Calculated properties

Crystal; Space group; System; observed; Method; Remark; Result
Co₃S₄; P3̄m1; -; -; r2SCAN; -; energy advantage of parallel spin alignment over the best alternative arrangement -163 meV per magnetic atom
Al₄Ir₂Mn; Immm; -; -; r2SCAN; -; atomic volume 14.8 A^3/atom
MnN₂H₆S; Imm2; -; -; r²SCAN+rVV10; -; "largest atomic magnetic moment 4.02 Bohr magnetons; Js 0.00 T; energy advantage of parallel spin alignment over the best alternative arrangement -73 meV per magnetic atom"
CuCo2VS4; Cmm2; -; -; r2SCAN; -; heat of formation -0.69 eV per atom
KHfS2; R-3m; no spin; -; r2SCAN; -; "crystallographic density Dx 5.33 g/cc; cohesive energy of the solid 4.97 eV per atom; DOS(EF) 0.35 per eV per atom"
FeO₃H₃; R3c; -; -; r²SCAN+rVV10; -; net magnetization 0.00 μB per atom
Lu₂Ca₂O₅; R3̄m; -; -; r2SCAN; -; net magnetization 0.00 μB per atom
CuLi₅Se₃; Imm2; -; -; HSE06 with spin-orbit coupling; -; calculated energy gap 3.10 eV
α-Bi₂O₃; -; -; density 9200 kg/m³ (bismite, 298 K), cohesive energy 1735.6 kJ/mol (298 K, enthalpy of atomisation at 298.15 K); r2SCAN; -; "crystallographic density Dx 9.27 g/cc; formation energy with respect to competing phases -51 meV atom⁻¹; cohesive energy of the solid 3.90 eV per atom"
AuKI₂; Pnma; -; -; HSE06; -; calculated energy gap 3.84 eV
K3NaTh2O6; C2/c; -; -; r2SCAN; -; calculated minimum direct band gap 4.37 eV
CrMnLiF₆; Immm; -; -; PBE; -; heat of formation -2.59 eV per atom
TlAuLi₂; F4̄3m; -; volume 17.56 Å³/atom (diffraction); PBE; -; atomic volume 18.5 A^3/atom
BiBaF₆; R3̄; -; -; r²SCAN+rVV10; -; net magnetization 0.00 μB per atom
ZrMnSi; P4/nmm; -; -; r²SCAN+rVV10; -; "largest atomic magnetic moment 2.50 Bohr magnetons; Js 0.00 T; absolute spin polarisation at the Fermi level 0.0 %; energy advantage of parallel spin alignment over the best alternative arrangement -10 meV per magnetic atom"
Pt₄Rh₄Sb; Cmmm; -; -; r2SCAN; -; "modulus of rigidity (G) 85.6 GPa; Young modulus 228 GPa"
distorted inverse spinel VCuLiO₄; -; -; -; r²SCAN+U; -; heat of formation -1.97 eV per atom
Cd₂AgTlS₄; I4̄; -; -; r²SCAN with spin-orbit coupling; -; "VBM spin splitting (r2SCAN) 0.000 meV; Rashba parameter at the VBM (r2SCAN) 0.06 eV Å; conduction-band-edge spin splitting calculated with r²SCAN 0.000 meV; Rashba parameter at the conduction band minimum (r2SCAN) 0.08 eV Å; uniaxial spin fraction at the CB edge (r2SCAN) 50 %"
MgOs2Si2; I4/mmm; -; -; r²SCAN+rVV10; -; "crystallographic density Dx 9.69 g/cc; formation energy with respect to competing phases 32 meV atom⁻¹; DOS(EF) 0.27 per eV per atom"
Al(OH)F2; I41/amd; -; -; HSE06; -; calculated energy gap 7.53 eV
CsCl-type AlRu; -; -; density 7.87 g/cm³ (CsCl type (B2), theoretical density); r2SCAN; -; "crystallographic density Dx 8.02 g/cc; formation energy with respect to competing phases -74 meV atom⁻¹; cohesive energy of the solid 5.66 eV per atom; DOS(EF) 0.77 per eV per atom"
RbFeOF2; Cm; -; -; r²SCAN+U; -; net magnetization 0.00 μB per atom
S₂IF₆B; P1; -; -; r²SCAN+D3; -; net magnetization 0.00 μB per atom
AlPtCe; Pnma; -; -; r2SCAN; -; "crystallographic density Dx 9.57 g/cc; formation energy with respect to competing phases -36 meV atom⁻¹; cohesive energy of the solid 5.53 eV per atom; DOS(EF) 0.93 per eV per atom"
U₂SiB; Pmn2₁; -; -; the learned potential PET-OMATPES; -; energy above the crystal of the most stable alternative structure found, with both relaxed and evaluated by a machine-learned potential -8 meV atom⁻¹
NaErS₂O₈; P2₁/m; -; -; r²SCAN0; 4f levels left out; calculated minimum direct band gap 9.16 eV
ordered CuGa₀.₅Al₀.₅S₂; P4̄2c; -; -; r2SCAN; -; "crystallographic density Dx 3.96 g/cc; formation energy with respect to competing phases 7 meV atom⁻¹; cohesive energy of the solid 4.09 eV per atom"
Mg₅SrN₄; P3̄m1; -; -; HSE06; -; calculated energy gap 2.73 eV
Ti2IrSi; Fm-3m; -; -; r2SCAN; -; heat of formation -0.53 eV per atom
rocksalt GeAs; -; -; -; r²SCAN+D4; -; atomic volume 19.1 A^3/atom
Sr2CaSnS4; P2/m; -; -; r2SCAN; -; atomic volume 25.9 A^3/atom
CrMn₃Zn₂O₈; C2/m; -; -; r²SCAN+rVV10; -; net magnetization 0.50 μB per atom